{"formula": "AuCsS2", "sg": "Cmcm, no. 63", "xc": "DFT (r2SCAN)", "calculated E_g^dir [eV]": 1.676}
{"formula": "Br5ClCs2Hf", "sg": "I4mm, no. 107", "xc": "vdW-DF3-opt1", "calculated E_g^dir [eV]": 3.235}
{"formula": "MoSe2Te4W2", "sg": "P3m1, no. 156", "xc": "vdW-DF-C09", "calculated E_g^dir [eV]": 0.316}
{"formula": "ilmenite-type LiNbO3", "sg": "R-3", "case": "+2.25% uniaxial strain along [1-100], other dimensions held", "experiment": "unstrained LiNbO3 (R3c): smallest direct gap 4.12 eV (optical absorption)", "xc": "hybrid DFT (HSE06)", "calculated E_g^dir [eV]": 5.525, "strain energy per atom [meV/atom]": 3.527, "applied uniaxial stress (σ > 0 for tension) [GPa]": 4.931}
{"formula": "C6H4BrNO", "sg": "P2_1, no. 4", "case": "pressure: 2 GPa", "xc": "DFT (LDA)", "calculated E_g^dir [eV]": 0.762}
{"formula": "Ca4O10Sn3", "sg": "I4/mmm, no. 139", "xc": "hybrid DFT (HSE06)", "calculated E_g^dir [eV]": 4.347}
{"formula": "CdCu2GeTe4", "sg": "I-4, no. 82", "xc": "hybrid DFT (HSE06)", "calculated E_g^dir [eV]": 0.553, "directionally averaged hole effective mass (harmonic mean) [m₀]": 0.151}
{"formula": "Be3CdHg3S7", "sg": "R3m, no. 160", "case": "uniaxial [0001] strain of -1%", "xc": "hybrid DFT (HSE06)", "calculated E_g^dir [eV]": 1.310}
{"formula": "BeCd5Te6", "sg": "P3m1, no. 156", "xc": "DFT (r2SCAN)", "calculated E_g^dir [eV]": 1.338}
{"formula": "Sr2TeSe2", "sg": "I4/mmm", "case": "at 3 GPa", "xc": "M08-HX", "calculated E_g^dir [eV]": 4.518}
{"formula": "calcium tin oxide", "sg": "R-3, no. 148", "case": "[1-100], [11-20] shear strain component = +2.25%", "xc": "hybrid DFT (HSE06)", "calculated E_g^dir [eV]": 4.991, "median of the energy distribution of optical transitions [eV]": 10.74}
{"formula": "Ga2SSe", "sg": "R3m, no. 160", "case": "(0001)-plane biaxial strain: +2%", "xc": "r2SCAN+D3(BJ)", "calculated E_g^dir [eV]": 1.284}